[HSE] magnesium molybdate (MgMoO4) in No. 2: calculated lowest direct bandgap = 5.62 eV [measured: MgMoO4 (C2/m): optical gap = 4.97 eV (the energy at which the edge's Urbach tails converge, from 100 to 500 K, by optical absorption, on a single crystal)]
[r²SCAN] scandium(III) molybdate (Sc2Mo3O12) in No. 113: magnetic moment = 0.0 μB per atom